First-principles data

Within DFT-r2SCAN, a free-standing 2D crystal of InGa$_{2}$Se$_{2}$S is found to have an electron affinity of 3.85 eV.

The (010) facet of monoclinic BaSeS [Cc] (4.9 Å film) was studied in HSE06@PBE, where its electron affinity equals 3.16 eV.

A sheet of Sb4SeS5 was studied in DFT (LDA) (remark: doubtful), where its electron affinity equals 5.10 eV.

The (110) facet of 3C-silicon carbide (4.7 Å film, hydrogen-capped) was studied in DFT (LDA), where its electron affinity equals 2.81 eV.

Within DFT-PBEsol, the (010) facet of monoclinic TiSiN$_{2}$O [Cc] (5.8 Å film) is found to have an electron affinity of 3.27 eV.

The (11$\bar{2}$0) facet of rhombohedral CdHgSSe [R3m] (8.6 Å film) was studied in PBE+D3, where its electron affinity equals 4.55 eV.

A (10$\bar{1}$0) surface slab of aluminum nitride (AlN) (about 8 Å thick, with In for the outermost Al) was studied in DFT-PBEsol, where its electron affinity equals 4.28 eV.

Within DFT-HSE06, the (110) facet of cubic aluminum antimonide (AlSb) [F$\bar{4}$3m] (6.5 Å film) is found to have an electron affinity of 4.85 eV. Experiment gives it an electron affinity of 3.6 eV ((110) face, photoelectric threshold minus the band gap).

Within MS2, the (100) facet of tetragonal hafnium oxide (HfO$_{2}$) [P4$_{2}$/nmc] (8.8 Å film) is found to have an electron affinity of 1.74 eV. Experimentally, HfO2 (phase not stated) has an electron affinity of 2.7 eV.

Within DFT (LDA), a (110) surface slab of zinc selenide (ZnSe) (about 8 Å thick) is found to have an electron affinity of 4.06 eV.

Within DFT-PBE, the (100) facet of tetragonal Mg$_{5}$S$_{3}$Te$_{2}$ [I$\bar{4}$m2] (8.6 Å film) is found to have an electron affinity of 3.29 eV.

The (010) surface of GeSi5 [Imm2] (17.4 Å film, hydrogen-capped) was studied in DFT-PBE, where its electron affinity equals 3.60 eV.

The (10$\bar{1}$0) facet of 2H-GaCuO$_{2}$ [P6$_{3}$/mmc] (7.9 Å film) was studied in HSE06+D3(BJ), where its electron affinity equals 3.92 eV.

Within DFT-PBEsol, the (010) facet of monoclinic In$_{2}$Ga$_{2}$P$_{3}$Bi [Cm] (10.2 Å film) is found to have an electron affinity of 4.07 eV.

a MoO₆RuSr₂(100) slab [I4/m] (11.2 Å thick) was studied in DFT-PBEsol, where its electron affinity equals 3.93 eV.

Within r²SCAN+rVV10, the (11-20) surface of AlBNSb [P3m1] (6.8 Å film) is found to have an electron affinity of 3.95 eV.